Computed values

Crystal & Symmetry & Case & Method & Remark & Result & experiment \\
\hline
Cu2SiS2Te & Imm2, No. 44 & external pressure of 16 GPa & HSEsol & - & theoretical smallest direct gap 1.870 eV & - \\
Cs2InSb & Amm2, No. 38 & - & SCAN+rVV10 & doubtful: the gap is so narrow that the bands may be inverted & hole mass (harmonic mean over directions) 0.938 m_e & - \\
PdAu3N & Pm-3m, No. 221 & - & OFR2 & - & density of states within about 0.2 eV of the Fermi level 0.176 states/eV per atom & - \\
LiO (lithium peroxide) & C2/m, No. 12 & - & PBE0-1/3 & - & theoretical band gap 6.6 eV & LiO (P63/mmc): optical gap = 3.0 eV (powder, 295 K, UV/Vis diffuse reflectance) \\
scrutinyite (lead dioxide) & - & uniaxial strain ε = -0.5% along [100] & vdW-DF3-opt2 & - & energy relative to the unstrained cell 0.083 meV/atom; uniaxial stress, positive in tension -0.358 GPa & - \\
LiAgGa2S4 & I-42m & -1.2% biaxial strain in the (001) plane & DFT (PBEsol) & without LO-TO splitting & highest zone-center phonon frequency 411 cm⁻¹ & - \\
Co4CuAgAl2 & Cmmm, No. 65 & biaxially strained by +4.5% in the (001) plane, cell otherwise fixed & PET-OMat-S (machine-learned potential) & - & energy relative to the unstrained cell 43.72 meV/atom; mean in-plane stress, positive in tension 11.29 GPa & - \\
Mn2P & I4/mcm & +2.4% shear strain between [001] and [110] & optB86b-vdW & - & theoretical band gap 0.0 eV & unstrained Mn2P (P-62m): band gap = 0 eV (a metal, no gap) \\
SbNS2F6 & C2/m, No. 12 & external pressure of 1 GPa & rVV10 & - & lowest optical phonon at the zone centre (negative if imaginary) 58.79 cm⁻¹ & - \\
BeO & P42/mnm & +2% uniaxial strain along [110], other dimensions held & DFT (PBEsol) & - & lowest optical phonon at the zone centre (negative if imaginary) 186.2 cm⁻¹ & - \\
ordered TiNiGe0.5Si0.5 & P4mm, No. 99 & - & MACE-MPA-0 (machine-learned potential) & - & formation energy -0.7 eV per atom & - \\
MgMn5SSe5 & Cm, No. 8 & - & HSE06 hybrid DFT & not the ground state & formation energy -1.1 eV per atom & - \\
HfTa2NbC4 & P4/mmm & - & DFT (PBEsol) & - & elastic constant C33 690.3 GPa; elastic constant C44 181.7 GPa; Poisson's ratio (Hill average) 0.218; longitudinal speed of sound in a polycrystal 6.913 km/s; transverse speed of sound in a polycrystal 4.150 km/s; elastic Debye temperature 610.1 K & - \\
Ta3Co & P4/mmm, No. 123 & - & SOGGA & - & volume 16 Å³ per atom & - \\
SrPdO3 & C2/m, No. 12 & (010) plane strained biaxially by -1% & PET-OMAD-S (machine-learned potential) & - & energy relative to the unstrained cell 1.706 meV/atom; mean in-plane stress, positive in tension -2.136 GPa & - \\
ZrRuGa & Imma, No. 74 & - & optB88-vdW & doubtful: it includes the strain energy of another functional's geometry & formation energy -0.5 eV per atom & - \\